Simulation summary

SOGGA gives Zn2HgSe2Te (Cm) (+1.5% shear strain between [100] and [010]) (remark: without LO-TO splitting) a maximum zone-center phonon frequency (no LO-TO splitting) of 212 cm^-1.

HSE gives beta-Cu2HgI4 (+1.5% uniaxial deformation along [001]) a calculated energy band gap of 1.9 eV. In experiments on Cu2HgI4 (I-42m), the band gap is 1.96 eV (film, optical measurement).

HSE predicts that SrLaAg2Ga2 (P-3m1) (remark: doubtful: it relaxed to a cell whose proportions differ from the given one's by over 8%; without LO-TO splitting) has a maximum zone-center phonon frequency (no LO-TO splitting) of 153 cm^-1.

r²SCAN predicts that V4ZnAlN2 (P-6m2) has a basal-plane ρ_e-ph at 300 K of 27.55 μΩ-cm, a c-axis electron-phonon resistivity at 300 K of 68.26 μΩ-cm, an electron-phonon coupling strength λ of 0.412 and a conduction-electron mean free path at 300 K of 3.924 nm.

GW (G0W0 from r²SCAN) predicts that Cs4AuAgAs2 (C2/m) has a calculated direct gap E_g,dir of 1.801 eV.

HSE predicts that SrAl2S4 (Cccm) has a calculated direct gap E_g,dir of 5.037 eV.

HSE predicts that HfZrO4 (Cmmm) (external pressure of 12 GPa) has a calculated energy band gap of 5.4 eV.

spline MEAM (force field) predicts that hexagonal diamond Si (under biaxial strain of +2% in the (11-20) plane) has a mean atomic volume of 20 Å^3/atom. When unstrained Si (Fd-3m) is measured, the volume is 20.02 Å³/atom (300 K, diffraction).